LaYAl$_2$O$_6$ in No. 123 by PBE => lattice parameter a 3.768 angstrom, lattice parameter c 7.534 angstrom, density 5.865 g/cm^3, mean nearest-neighbour (NN) spacing 2.028 angstrom
W$_3$MoTe$_8$ in No. 6 by PBE+D3(BJ) => lattice parameter a 6.281 angstrom, lattice parameter b 3.487 angstrom, lattice parameter c 13.47 angstrom, density 9.388 g/cm^3, mean nearest-neighbour (NN) spacing 2.742 angstrom, angle between the a and c axes of the conventional cell 90.05 degrees
Sc$_2$Ta$_2$Al$_3$ in No. 191, -0.5% (0001) biaxial strain by PBEsol => lattice parameter a 5.204 angstrom, lattice parameter c 5.276 angstrom, density 7.150 g/cm^3, mean nearest-neighbour (NN) spacing 2.694 angstrom, minimum first-shell coordination distance d$_{min}$ of Ta 2.521 angstrom, d$_{max}$ from Ta to its first coordination shell 3.258 angstrom
RbC$_8$ in No. 191 by LDA => lattice parameter a 4.933 angstrom, density 2.596 g/cm^3, mean nearest-neighbour (NN) spacing 1.610 angstrom, minimum first-shell coordination distance d$_{min}$ of C 1.424 angstrom, d$_{max}$ from C to its first coordination shell 1.425 angstrom
Ga8Se7S in P3m1, +1% biaxial strain in the (0001) plane by PBE+D3(BJ) => lattice parameter a 3.789 angstrom, lattice parameter c 31.36 angstrom, density 4.867 g/cm^3, mean nearest-neighbour (NN) spacing 2.455 angstrom, minimum first-shell coordination distance d$_{min}$ of Ga 2.402 angstrom, d$_{max}$ from Ga to its first coordination shell 2.482 angstrom
Sc5InN6 in Cmmm, -1% biaxial strain in the (100) plane by r2SCAN => lattice parameter a 4.566 angstrom, lattice parameter b 13.49 angstrom, lattice parameter c 4.491 angstrom, density 5.086 g/cm^3, mean nearest-neighbour (NN) spacing 2.220 angstrom, minimum first-shell coordination distance d$_{min}$ of In 2.245 angstrom
EuGeN$_2$ in No. 156, ε_[1-100] = +2.4%, uniaxial by PBEsol => lattice parameter a 3.529 angstrom, lattice parameter c 5.823 angstrom, density 6.784 g/cm^3, mean nearest-neighbour (NN) spacing 1.986 angstrom, minimum first-shell coordination distance d$_{min}$ of N 1.810 angstrom, d$_{max}$ from N to its first coordination shell 2.139 angstrom
HfTi$_3$Si$_3$Ge in No. 6, -1.6% (010) biaxial strain by PBEsol => lattice parameter a 4.986 angstrom, lattice parameter b 3.729 angstrom, lattice parameter c 6.506 angstrom, density 6.575 g/cm^3, mean nearest-neighbour (NN) spacing 2.507 angstrom, minimum first-shell coordination distance d$_{min}$ of Hf 2.577 angstrom
ZrTiO$_4$ in No. 11 by PBE => lattice parameter a 5.353 angstrom, lattice parameter b 3.444 angstrom, lattice parameter c 7.427 angstrom, density 5.059 g/cm^3, mean nearest-neighbour (NN) spacing 1.980 angstrom, angle between the a and c axes of the conventional cell 103.2 degrees [measured: ZrTiO4 (orthorhombic, Pbcn): density = 5.06 g/cm³]
3R-CuAlO$_2$ by PBEsol => lattice parameter a 2.851 angstrom, lattice parameter c 16.93 angstrom, density 5.124 g/cm^3, mean nearest-neighbour (NN) spacing 1.869 angstrom [measured: a = 2.858, c = 16.929 Å (powder X-ray diffraction), density = 5.104 g/cm³ (rhombohedral, X-ray)]
Cu2WS2Se2 in P2, +1.5% uniaxial strain along [010] by rev-vdW-DF2 => lattice parameter a 5.334 angstrom, lattice parameter b 5.530 angstrom, lattice parameter c 5.446 angstrom, density 5.511 g/cm^3, mean nearest-neighbour (NN) spacing 2.303 angstrom, minimum first-shell coordination distance d$_{min}$ of Cu 2.298 angstrom
Ni3Ga2Sn2 in Cm, +1% uniaxial strain along [100] by PBE => lattice parameter a 11.99 angstrom, lattice parameter b 3.967 angstrom, lattice parameter c 5.070 angstrom, density 7.912 g/cm^3, mean nearest-neighbour (NN) spacing 2.512 angstrom, minimum first-shell coordination distance d$_{min}$ of Ni 2.468 angstrom
CoPd in P3m1, -1% biaxial strain in the (11-20) plane by PBE => lattice parameter a 2.665 angstrom, lattice parameter c 17.00 angstrom, density 10.39 g/cm^3, mean nearest-neighbour (NN) spacing 2.548 angstrom, minimum first-shell coordination distance d$_{min}$ of Co 2.427 angstrom, d$_{max}$ from Co to its first coordination shell 2.707 angstrom
LaAlO$_3$ in No. 140 by PBE => lattice parameter a 5.382 angstrom, lattice parameter c 7.661 angstrom, density 6.402 g/cm^3, mean nearest-neighbour (NN) spacing 2.040 angstrom, minimum first-shell coordination distance d$_{min}$ of La 2.533 angstrom, d$_{max}$ from La to its first coordination shell 2.878 angstrom [measured: LaAlO3 (perovskite, R-3c): density = 6.532 g/cm³ (from unit-cell volume)]
NbV in Cmmm, -1.2% biaxial strain in the (010) plane by PBE => lattice parameter a 3.170 angstrom, lattice parameter b 4.705 angstrom, lattice parameter c 4.222 angstrom, density 7.587 g/cm^3, mean nearest-neighbour (NN) spacing 2.640 angstrom, minimum first-shell coordination distance d$_{min}$ of Nb 2.640 angstrom
HfTi2IrSi4 in Pm by r2SCAN => lattice parameter a 4.986 angstrom, lattice parameter b 3.777 angstrom, lattice parameter c 6.356 angstrom, density 8.032 g/cm^3, mean nearest-neighbour (NN) spacing 2.497 angstrom, angle between the a and c axes of the conventional cell 91.48 degrees
Ca2TiSiO6 in P4/mmm by PBEsol => lattice parameter a 3.747 angstrom, lattice parameter c 7.336 angstrom, density 4.064 g/cm^3, mean nearest-neighbour (NN) spacing 1.964 angstrom, minimum first-shell coordination distance d$_{min}$ of O 1.717 angstrom, d$_{max}$ from O to its first coordination shell 1.874 angstrom
MgCdI$_4$, two-dimensional crystal by PBEsol => lattice parameter a 4.175 angstrom, lattice parameter b 7.235 angstrom, mean nearest-neighbour (NN) spacing 2.925 angstrom, thickness between the outermost atoms 3.395 angstrom
MgPdF$_4$ in No. 65, -1% (010) biaxial strain by PBE => lattice parameter a 6.675 angstrom, lattice parameter b 6.865 angstrom, lattice parameter c 3.349 angstrom, density 4.474 g/cm^3, mean nearest-neighbour (NN) spacing 2.042 angstrom, minimum first-shell coordination distance d$_{min}$ of F 1.979 angstrom
Na3VAs2 in Ibam by PBE => lattice parameter a 6.860 angstrom, lattice parameter b 13.67 angstrom, lattice parameter c 6.027 angstrom
Sn2Cd2SeTe3 in Pmm2 by rev-vdW-DF2 => lattice parameter a 4.319 angstrom, lattice parameter b 12.34 angstrom, lattice parameter c 4.339 angstrom, density 6.635 g/cm^3, mean nearest-neighbour (NN) spacing 2.996 angstrom, minimum first-shell coordination distance d$_{min}$ of Sn 2.912 angstrom
CoGeH$_3$ in No. 63, under an applied pressure of 4 GPa by rVV10 => lattice parameter a 3.139 angstrom, lattice parameter b 12.45 angstrom, lattice parameter c 4.450 angstrom, density 5.140 g/cm^3, mean nearest-neighbour (NN) spacing 1.432 angstrom, mean distance d$_{avg}$ of the 3 nearest atoms from the Ge site 2.245 angstrom
Ca3SiS in P3m1, at 2 GPa by PBEsol => lattice parameter a 4.528 angstrom, lattice parameter c 7.159 angstrom, density 2.357 g/cm^3, mean nearest-neighbour (NN) spacing 2.853 angstrom, mean first-shell distance at the Ca site 3.134 angstrom
MoP$_2$ in No. 12, ε_[010] = -2%, uniaxial by PBEsol => lattice parameter a 8.459 angstrom, lattice parameter b 3.064 angstrom, lattice parameter c 7.483 angstrom, density 6.190 g/cm^3, mean nearest-neighbour (NN) spacing 2.374 angstrom, minimum first-shell coordination distance d$_{min}$ of P 2.194 angstrom [measured: MoP2 (C2/m): c = 7.472 Å (X-ray diffraction, on the paper's own axes)]
YSc$_2$N$_3$ in No. 164 by PBEsol => lattice parameter a 3.256 angstrom, lattice parameter c 15.95 angstrom, density 5.008 g/cm^3, mean nearest-neighbour (NN) spacing 2.287 angstrom, minimum first-shell coordination distance d$_{min}$ of Y 2.366 angstrom, d$_{max}$ from Y to its first coordination shell 2.366 angstrom
VW$_3$Ge$_2$Si$_6$ in No. 8, -1% (100) biaxial strain by PBEsol => lattice parameter a 7.928 angstrom, lattice parameter b 4.499 angstrom, lattice parameter c 8.994 angstrom, density 9.486 g/cm^3, mean nearest-neighbour (NN) spacing 2.575 angstrom, minimum first-shell coordination distance d$_{min}$ of Ge 2.576 angstrom
Th$_5$Sb$_3$ in No. 193, under an applied pressure of 4 GPa by r2SCAN => lattice parameter a 9.264 angstrom, lattice parameter c 6.328 angstrom, density 10.77 g/cm^3, mean nearest-neighbour (NN) spacing 3.153 angstrom, minimum first-shell coordination distance d$_{min}$ of Th 3.149 angstrom, d$_{max}$ from Th to its first coordination shell 3.381 angstrom
WO$_3$ in No. 113, +1.2% (001) biaxial strain by r2SCAN => lattice parameter a 7.682 angstrom, lattice parameter c 3.827 angstrom, density 6.819 g/cm^3, mean nearest-neighbour (NN) spacing 1.803 angstrom, minimum first-shell coordination distance d$_{min}$ of O 1.803 angstrom, d$_{max}$ from O to its first coordination shell 2.062 angstrom [measured: unstrained WO3 (P21/c): density = 7.16 g/cm³ (crystalline, approximate)]
TiTaNbN$_3$ in No. 25, ε_[001] = +1%, uniaxial by PBEsol => lattice parameter a 2.900 angstrom, lattice parameter b 8.402 angstrom, lattice parameter c 5.094 angstrom, density 9.731 g/cm^3, mean nearest-neighbour (NN) spacing 2.182 angstrom, minimum first-shell coordination distance d$_{min}$ of Ta 2.178 angstrom
SrZn$_2$ in No. 191, under an applied pressure of 3 GPa by PBEsol => lattice parameter a 4.445 angstrom, lattice parameter c 3.921 angstrom, density 5.406 g/cm^3, mean nearest-neighbour (NN) spacing 2.787 angstrom, mean distance d$_{avg}$ of the 14 nearest atoms from the Sr site 3.328 angstrom
ZnIn$_2$O$_4$ in No. 62, under an applied pressure of 3 GPa by PBEsol => lattice parameter a 10.41 angstrom, lattice parameter b 3.261 angstrom, lattice parameter c 10.34 angstrom, density 6.796 g/cm^3, mean nearest-neighbour (NN) spacing 1.993 angstrom, minimum first-shell coordination distance d$_{min}$ of O 1.852 angstrom
MgCd$_3$Zn$_4$O$_8$ in No. 156, +1.5% (0001) biaxial strain by PBE => lattice parameter a 3.448 angstrom, lattice parameter c 22.13 angstrom, density 5.473 g/cm^3, mean nearest-neighbour (NN) spacing 2.036 angstrom, minimum first-shell coordination distance d$_{min}$ of Zn 1.981 angstrom, d$_{max}$ from Zn to its first coordination shell 2.073 angstrom